DFT results

[vdW-DF-cx] β-Cl₄Se: calculated Eg (direct) = 2.96 eV
[PBEsol] hexagonal B₂Ta: cell parameter a = 3.087 Å, c lattice constant = 3.282 Å [experimental value: a = 3.067 Å (polycrystal, X-ray diffraction)]
[HSE06+D3] AlCaF₆Li (LiCAF): incompressibility = 76 GPa
[vdW-DF3-opt2] Mn2Mo3O8 (space group P63mc): calculated E_gap = 0.5 eV